DFT results

MACE-MPA-0 (machine-learned potential) run on ZrTi3N4O2 [Amm2] finished: V/N = 15.4 Å³/atom
SevenNet-l3i5 (machine-learned potential) run on Zr-Ag-Cu compound ZrAgCu [I4mm] finished: V/N = 17.3 Å³/atom
PET-OMat-S (machine-learned potential) run on lanthanum indium selenide (LaInSe2) [Pmn2_1] finished: V/N = 27.4 Å³/atom
TM run on Ta-Hf-W-Mo compound TaHfWMo [F-43m] finished: V/N = 17.3 Å³/atom
PET-OMat-S (machine-learned potential) run on VRh2Ir [Ama2] finished: V/N = 13.8 Å³/atom
MACE-MPA-0 (machine-learned potential) run on gamma-CsPbI3 [Pnma], -0.5% (001) biaxial strain finished: V/N = 48.4 Å³/atom [experiment: unstrained CsPbI3 (Pnma): volume 44.39 Å³/atom (293 K, diffraction)]
SevenNet-0 (machine-learned potential) run on Pd-Au-Ag-In compound PdAuAgIn [I-4m2], -2.4% (100) biaxial strain finished: V/N = 17.8 Å³/atom
BEEF-vdW run on MnP-type NiSi, +3% (001) biaxial strain finished: V/N = 12.6 Å³/atom [experiment: unstrained NiSi (Pnma): volume 12.10 Å³/atom (diffraction)]
rVV10 run on dehydroxylated pyrophyllite (Al2Si4O11) [P-1], +1.5% biaxial strain in the (001) plane finished: V/N = 13.5 Å³/atom [experiment: unstrained Al2Si4O11 (P-1): volume 13.02 Å³/atom (diffraction)]
r2SCAN+rVV10 run on W2MnSe4Te2 [P3m1] (remark: not the ground state) finished: V/N = 22.9 Å³/atom
LDA run on Hf2CN4 [P-3m1], uniaxial [0001] strain of +1% finished: V/N = 11.9 Å³/atom
r2SCAN run on gallium chromium nitride (Ga2CrN3) [C2/m] finished: V/N = 9.3 Å³/atom